{"formula": "As2S3", "sg": "Pmn21", "xc": "r2SCAN0", "computed Eg^dir [eV]": 3.710, "experiment": "As2S3 (phase not stated): smallest direct gap 2.9 eV (single crystal, 10 K, strong direct-transition edge, optical absorption)"}
{"formula": "Sr3ZnN2O", "sg": "P4/mmm", "xc": "PBEsol", "lowest Γ-point phonon frequency excluding acoustic modes (imaginary reported as negative) [cm-1]": 86.07}
{"formula": "Ag2InBiCl6", "sg": "R3", "xc": "r²SCAN", "remark": "without LO-TO splitting", "ω_max(Γ) [cm-1]": 251}
{"formula": "intermetallic CoCu2In2", "sg": "P3m1", "case": "at 8 GPa", "xc": "PET-OMat-S (machine-learned potential)", "average volume per atom [Å³ per atom]": 15.5}
{"formula": "ZrRuPdGa", "sg": "F-43m", "xc": "HISS", "density of states within about 0.2 eV of the Fermi energy [states/eV per atom]": 0.550, "mean Fermi velocity ⟨vF⟩ [10⁵ m/s]": 4.933}
{"formula": "ordered Cd0.25Zn0.75Se", "sg": "P-4m2", "xc": "LDA", "average volume per atom [Å³ per atom]": 23.1}
{"formula": "ZrMo3C4 (zirconium molybdenum carbide)", "sg": "I4/mmm", "xc": "r2SCAN+D3(BJ)-ATM", "density of states within about 0.2 eV of the Fermi energy [states/eV per atom]": 0.536}
{"formula": "NaInTe2 (sodium indium telluride)", "sg": "I4/mcm", "xc": "PBEsol", "average volume per atom [Å³ per atom]": 30.1, "experiment": "volume 31.53 Å³/atom (diffraction)"}
{"formula": "MgCd2Sn2Se5 (magnesium cadmium tin selenide)", "sg": "R3m", "xc": "r²SCAN", "remark": "without LO-TO splitting", "ω_max(Γ) [cm-1]": 248}
{"formula": "YTi2InC", "sg": "P4/mmm", "xc": "HSE06", "ΔEf [eV per atom]": -0.50}
{"formula": "PbZn3O4", "sg": "P-4m2", "xc": "MACE-MPA-0 (machine-learned potential)", "remark": "doubtful: the cell is unstable against strain in DFT", "elastic stiffness c11 [GPa]": 156.5, "elastic stiffness c12 [GPa]": 51.20, "elastic stiffness c13 [GPa]": 89.42, "elastic stiffness c33 [GPa]": 125.5, "elastic stiffness c44 [GPa]": -65.44}
{"formula": "intermetallic MgYAgAu", "sg": "I4/mmm", "xc": "optB88-vdW", "ΔEf [eV per atom]": -0.57}
{"formula": "Li4NCl", "sg": "R-3m", "case": "+1% biaxial strain in the (0001) plane", "xc": "PET-OMat-S (machine-learned potential)", "average volume per atom [Å³ per atom]": 12.9}
{"formula": "ScAgS2 (scandium silver sulfide)", "sg": "P-3m1", "xc": "BEEF-vdW", "orientationally averaged effective hole mass (harmonic average) [m_0]": 0.407, "VRH shear modulus G [GPa]": 12.97, "Hill Young's modulus EH [GPa]": 36.48, "elastic stiffness c11 [GPa]": 114.1, "elastic stiffness c12 [GPa]": 45.62}
{"formula": "LaGeAl3", "sg": "I4mm", "xc": "r²SCAN", "density of states within about 0.2 eV of the Fermi energy [states/eV per atom]": 0.326, "polarization-averaged intraband plasma energy [eV]": 4.663, "ħω_p,ab [eV]": 4.307, "ħω_p,c [eV]": 5.304, "(ρλ)_avg over directions [10⁻¹⁶ Ω m²]": 17.45, "resistivity–mean free path product in the basal plane [10⁻¹⁶ Ω m²]": 20.19}
{"formula": "distrontium cuprate", "sg": "Immm", "xc": "r²SCAN", "d_max from O to its first coordination shell [Å]": 1.964}